Calculated properties

crystal & symmetry & case & theory & remark & result & lab value \\
\hline
Mo$_{3}$S$_{4}$Te$_{2}$ & P$\bar{3}$m1, no. 164 & - & mBEEF & - & calculated band-gap energy 0.00 eV & - \\
MnNi$_{2}$Li & Fm$\bar{3}$m, no. 225 & - & MS-B86bl & - & volume per atom 11.4 Å³ per atom & - \\
Co$_{3}$CuN & Pm$\bar{3}$m, no. 221 & - & DFT-LDA & - & DOS within ~0.2 eV of E$_{F}$ 1.550 states/eV per atom; spin polarization P close to the Fermi level -46.45 %; maximum spin magnetic moment on a single atom 0.732 Bohr magnetons & - \\
Y$_{2}$CoMnO$_{6}$ & R$\bar{3}$, no. 148 & - & GGA-PBEsol & - & DOS within ~0.2 eV of E$_{F}$ 0.198 states/eV per atom; spin polarization P close to the Fermi level 92.44 %; maximum spin magnetic moment on a single atom 2.778 Bohr magnetons & - \\
Cd6STeSe4 & C2/m & - & r²SCAN & - & DOS within ~0.4 eV of E$_{F}$ 0.269 states/eV per atom & - \\
As4Te3 & R-3m & - & rev-vdW-DF2 & - & DOS within ~0.2 eV of E$_{F}$ 0.078 states/eV per atom & - \\
NbPt3 & Pm-3m & -1.5% uniaxial strain along [001] & PBEsol+DMFT & - & largest local d moment surviving at long times in the paramagnet 0.361 Bohr magnetons; instantaneous d-shell moment (maximum over sites) 1.741 Bohr magnetons; effective mass enhancement 1.172 & - \\
Pd$_{3}$Co$_{7}$ & C2/m, no. 12 & - & optPBE-vdW & - & DOS within ~0.2 eV of E$_{F}$ 1.038 states/eV per atom; spin polarization P close to the Fermi level -73.51 %; maximum spin magnetic moment on a single atom 1.751 Bohr magnetons & - \\
15R-ZnS & - & +1.5% shear strain between [1-100] and [11-20] & r²SCAN & - & nearest-neighbor distance averaged over all atoms 2.332 Å; shortest Zn–neighbor distance in the first coordination shell 2.330 Å; maximum first-shell bond length around zinc 2.337 Å & - \\
LiAg$_{2}$PCl$_{6}$ & R3, no. 146 & - & GGA-PBEsol & - & E$_{f}$ -0.80 eV atom⁻¹ & - \\
Ti$_{2}$CuAl$_{2}$ & I4mm, no. 107 & +1% biaxial strain in the (001) plane & GGA-PBEsol & - & volume per atom 14.9 Å³ per atom & - \\
MnFe$_{2}$ & Cmcm, no. 63 & - & GGA-PBEsol & - & Debye temperature derived from elastic moduli 708.2 K & - \\
Ba$_{5}$Pt$_{2}$Sn & I4/mcm, no. 140 & - & WC & doubtful: it includes the strain energy of another functional's geometry & E$_{f}$ -0.73 eV atom⁻¹ & - \\
Ag2SnSe2Te & Cmc21 & at 0.5 GPa & HSE & - & calculated min. direct gap 0.690 eV & - \\
C$_{14}$H$_{18}$Br$_{2}$At$_{2}$N$_{2}$ & P$\bar{1}$, no. 2 & - & r²SCAN & doubtful & hole effective mass m$_{h}$* harmonically averaged over directions 3.891 mₑ & - \\
Bi2SiN2O2 & P-3m1 & - & HSE & - & optical reflectivity at a wavelength of 589 nm 25.11 %; n at 589 nm 3.008; imaginary refractive index (589 nm) 0.045; n at 193 nm 2.075; imaginary refractive index (193 nm) 1.660 & - \\
RuCuZn$_{2}$ & P4$_{2}$/mmc, no. 131 & - & MACE-MPA-0 (machine-learned potential) & - & volume per atom 13.4 Å³ per atom & - \\
Lu4AlSiNO8 & P21/c & - & r²SCANh & - & calculated band-gap energy 5.01 eV & - \\
ordered In$_{0.75}$Al$_{0.25}$P$_{0.375}$As$_{0.625}$ & R3m, no. 160 & - & r²SCAN & - & volume per atom 26.0 Å³ per atom & - \\
Cd$_{5}$MgSe$_{4}$Te$_{2}$ & P3m1, no. 156 & +1.6% uniaxial strain along [11-20], other dimensions held & SOGGA & doubtful: the gap is so narrow that the bands may be crossed or inverted & calculated band-gap energy 0.11 eV & - \\
BaIrAlO6 & P-31m & - & GGA-PBEsol & - & net spin moment 0.02 μB/atom & - \\
ordered Hg$_{0.5}$Zn$_{0.5}$S & R3m, no. 160 & - & HSE06@PBE & - & calculated min. direct gap 1.410 eV & - \\
AgHg2AlSe4 & I-42m & - & PBEsol+D3(BJ) & doubtful: it includes the strain energy of another functional's geometry & E$_{f}$ -0.30 eV atom⁻¹ & - \\
C15b Laves phase MgCu$_{4}$Sn & - & -2.25% uniaxial strain along [001] & r²SCAN & - & DOS within ~0.2 eV of E$_{F}$ 0.141 states/eV per atom; strain energy 3.347 meV atom⁻¹; axial stress under uniaxial loading (tensile positive) -3.273 GPa & - \\
Nb$_{2}$V$_{3}$Fe & R$\bar{3}$m, no. 166 & -0.8% biaxial strain in the (0001) plane & r²SCAN & - & strain component in the direction normal to (0001) 0.876 % & - \\
ordered Hf$_{0.5}$Ti$_{0.5}$MoO$_{5}$ & P$\bar{1}$, no. 2 & - & BEEF-vdW & doubtful: it includes the strain energy of another functional's geometry & E$_{f}$ -2.54 eV atom⁻¹ & - \\
Ag3In & I4/mmm & -0.8% uniaxial strain along [001] & GGA-PBEsol & - & volume per atom 17.7 Å³ per atom & unstrained Ag3In (Pm-3m): volume 17.79 Å³/atom (diffraction) \\
YRu2Hg3 & P6/mmm & - & GGA-PBEsol & - & net spin moment 0.25 μB/atom & - \\
MnS & P63/mmc & - & r²SCAN & not the ground state; doubtful & elastic stiffness constant C$_{44}$ 26.10 GPa; Voigt-Reuss-Hill Poisson ratio ν$_{VRH}$ 0.317; isotropic aggregate V$_{P}$ 5.730 km/s; aggregate shear-wave velocity V$_{S}$ 2.967 km/s; Debye temperature derived from elastic moduli 377.2 K & MnS (NaCl structure, Fm-3m): Debye temperature 420 K (from elastic constants, from measured elastic constants) \\
Bi$_{2}$YS$_{4}$Cl & C2/m, no. 12 & on the lattice of Bi2InS4Cl & r²SCAN & - & aggregate shear-wave velocity V$_{S}$ 1.734 km/s; Debye temperature derived from elastic moduli 198.6 K & - \\
MnPd$_{2}$Ga & Fm$\bar{3}$m, no. 225 & - & DFT-LDA & - & net spin moment 0.97 μB/atom & - \\
NpBr$_{4}$ & I4$_{1}$/amd, no. 141 & +2.25% biaxial strain in the (100) plane, other dimensions held & optB86b-vdW+U+SOC & - & maximum spin magnetic moment on a single atom 2.286 Bohr magnetons; largest single-atom μ$_{orb}$ (magnitude) 0.083 Bohr magnetons & - \\